| Crystal | Space group | System | Functional | Volume [Å³ per atom] | lab value |
|---|---|---|---|---|---|
| SnGe | Pmna | - | PET-OMat-S (machine-learned potential) | 29.9 | - |
| Mg2Al3InO8 | Cm | - | PBEsol | 9.3 | - |
| AlPdO2 | R-3m, rhombohedral | - | BEEF-vdW | 10.8 | - |
| RbCdGaBr6 | P312 | - | PET-OMAD-S (machine-learned potential) | 34.5 | - |
| chromium tetraboride | Immm, orthorhombic | -1.6% uniaxial strain parallel to [100] | LDA | 7.1 | unstrained CrB4 (Immm): volume = 7.45 Å³/atom (diffraction) |
| Al4FeMn | P4/mmm, tetragonal | - | MACE-MPA-0 (machine-learned potential) | 12.7 | - |
| Al4GaAs4Sb | I-4m2, tetragonal | - | r2SCAN | 24.1 | - |
| gallium(II) oxide | Imm2, orthorhombic | +0.5% uniaxial strain parallel to [010] | r2SCAN | 15.3 | - |
| Ni4PdLa | Cmmm, orthorhombic | - | MACE-MPA-0 (machine-learned potential) | 15.4 | - |
| Al4PAs3 | P-4m2, tetragonal | +3% (001) biaxial strain | GFN1-xTB (tight binding) | 22.0 | - |
| ScRbO2 | P63/mmc | - | MACE-MPA-0 (machine-learned potential) | 16.9 | volume = 14.63 Å³/atom (diffraction) |
| magnesium metasilicate post-perovskite | - | - | rigid-ion Morse (force field) | 8.7 | MgSiO3 (Pbca): volume = 10.39 Å³/atom (diffraction) |
| Co2WTa3 | Fmm2, orthorhombic | - | EAM (force field) | 15.3 | - |
| In2Sc4AsTe | Cmmm, orthorhombic | - | PET-OMat-S (machine-learned potential) | 24.4 | - |
| Zn2Rb2PAs | P-6m2, hexagonal | - | MS2 | 27.1 | - |
| Ga3BNP3 | Cm, monoclinic | - | LDA | 15.4 | - |
| ZnMg3O4 | Cmmm, orthorhombic | P = 2 GPa | AM05 | 9.5 | - |
| PtLaGe3 | I4mm, tetragonal | +3% uniaxial strain parallel to [001] | MACE-MPA-0 (machine-learned potential) | 20.9 | - |
| Hf2TaSe4Te2 | P3m1 | - | r2SCAN+D3(BJ) | 25.8 | - |
| CoMo | P4/mmm, tetragonal | - | LDA | 12.2 | - |
| SbGa4PAs4 | R3m | at 2 GPa | PET-MAD-S 1.6 (machine-learned potential) | 23.4 | - |
| rhombohedral potassium metaniobate | - | +1.5% uniaxial strain parallel to [11-20] | PET-MAD-S 1.6 (machine-learned potential) | 13.2 | unstrained KNbO3 (P4mm): volume = 12.98 Å³/atom (diffraction) |
| Au3Ru | Cmmm, orthorhombic | - | PBEsol | 16.1 | - |
| KGaH2 | Cmcm | - | r2SCAN | 18.0 | - |